Calculations on shandite-type Ni₃In₂Se₂ with PBEsol+DMFT yield a largest lasting moment of a d shell in the paramagnet of 0.078 μB, a largest instantaneous moment of a d shell of 0.980 μB and a mass enhancement of the quasiparticles of 1.306. Calculations on RhCu₂Al₄ [I4/mmm, #139] with MACE-MPA-0 (machine-learned potential) yield a lowest optical phonon at the zone centre (negative if imaginary) of 51.01 cm⁻¹. With DFT-r2SCAN, we obtain for CrSbF₆ [R3̄, #148] an energy of formation of -2.70 eV per atom. Calculations on La₂AsSe [R3̄m, #166] with PET-OMAD-S (machine-learned potential) yield an energy of formation of -1.70 eV per atom. Calculations on Zn₂GeTe₄ [I4̄2m, #121] with MACE-MPA-0+D3(BJ) (machine-learned potential) yield an elastic constant C44 of 21.13 GPa, a Poisson's ratio (Hill average) of 0.327, a longitudinal speed of sound in a polycrystal of 2.917 km/s, a transverse speed of sound in a polycrystal of 1.480 km/s and an elastic Debye temperature of 159.4 K. With DFT-PBEsol, we obtain for LiInTe2 [P-3m1] (+1.5% uniaxial strain along [11-20]) an energy relative to the unstrained cell of 0.879 meV/atom and a uniaxial stress, positive in tension of 0.697 GPa. With SevenNet-0 (machine-learned potential), we obtain for Sn₆SSe₃Te₂ [Pmm2, #25] a lowest optical phonon at the zone centre (negative if imaginary) of -100.5 cm⁻¹. Calculations on HfTi₂Rh₂NiAl₃ [Amm2, #38] with DFT-r2SCAN yield a volume of 15.2 Å³ per atom. Calculations on Ca₂TiSnO₆ [Fm3̄m, #225] with HISS yield a volume of 12.0 Å³ per atom. Calculations on 10H-SiC [P3m1, #156] (under an applied pressure of 4 GPa) with r2SCAN+D4 yield a volume of 10.1 Å³ per atom. In experiments on SiC (P3m1) at ambient pressure, the volume is 10.34 Å³/atom (diffraction). Calculations on Au₂Cd₃ [R3̄m, #166] with DFT-HSE06 yield a density of states within about 0.2 eV of the Fermi level of 0.247 states/eV per atom. Calculations on CuSn₂ [Fm3̄m, #225] with DFT-HSE06 yield an energy of formation of 0.07 eV per atom. Calculations on Cr2Mn [Cmcm] (-0.8% biaxial strain in the (010) plane) with MEAM (force field) yield a volume of 12.1 Å³ per atom. With DFT-HSE06, we obtain for La₂Ag₂Al [Immm, #71] a lowest optical phonon at the zone centre (negative if imaginary) of 59.34 cm⁻¹. Calculations on AlB₃P₄ [Cm, #8] with GFN1-xTB (tight binding) yield a volume of 14.3 Å³ per atom. With DFT (LDA), we obtain for Al2SeS [R3m] a hole mass (harmonic mean over directions) of 0.465 m_e. With SG4, we obtain for Sr2BiInS5 [Cmc21] a volume of 24.3 Å³ per atom. Calculations on LiBeP [P6₃/mmc, #194] with MACE-MPA-0 (machine-learned potential) (remark: without LO-TO splitting) yield a top optical phonon of 532 cm⁻¹. Calculations on MgTiZr₂C [P4/mmm, #123] with DFT-HSE06 yield a density of states within about 0.2 eV of the Fermi level of 0.427 states/eV per atom. Calculations on K2PdSe2 [Cmc21] (on the lattice of K2PdS2) with MS-B86bl yield a calculated band gap of 1.40 eV. Calculations on ordered Cd₀.₅Zn₀.₅Se [Pmc2₁, #26] with MACE-MPA-0 (machine-learned potential) yield a volume of 26.8 Å³ per atom. Calculations on WAl [Pmma] with DFT-HSE06 (remark: doubtful: it includes the strain energy of another functional's geometry) yield an energy of formation of 0.07 eV per atom. With rVV10, we obtain for Bi₄As₂Se₃ [P3̄m1, #164] (uniaxially strained by -1% along [11̄00]) a volume of 29.2 Å³ per atom. Calculations on Li₂CuP [F4̄3m, #216] with PET-OMat-S (machine-learned potential) (remark: without LO-TO splitting) yield a top optical phonon of 428 cm⁻¹. With PET-OMAD-S (machine-learned potential), we obtain for Mg2ScWS3O3 [P1] a volume of 15.5 Å³ per atom. Calculations on Cs2SrMgBr6 [Fm-3m] with DFT-PBEsol yield a volume of 35.0 Å³ per atom. With DFT-r2SCAN, we obtain for NiCuAg₃ [Cm, #8] a volume of 14.7 Å³ per atom. With rSCAN, we obtain for CdPtNiZn [I4̄m2, #119] (remark: doubtful: it includes the strain energy of another functional's geometry) an energy of formation of -0.25 eV per atom. Calculations on LiCoNiGe [F-43m] with PET-OMat-S (machine-learned potential) yield a volume of 11.2 Å³ per atom. With HSE06+D3(BJ), we obtain for CdPbSeTe [P3m1, #156] (under an applied pressure of 3 GPa) a calculated smallest direct gap of 0.551 eV. Calculations on BaNiCu₂ [R3m, #160] with PET-OMat-S (machine-learned potential) yield a bulk modulus of 55 GPa. With rev-vdW-DF2, we obtain for Cs₃HF₂ [P3̄m1, #164] a volume of 29.0 Å³ per atom.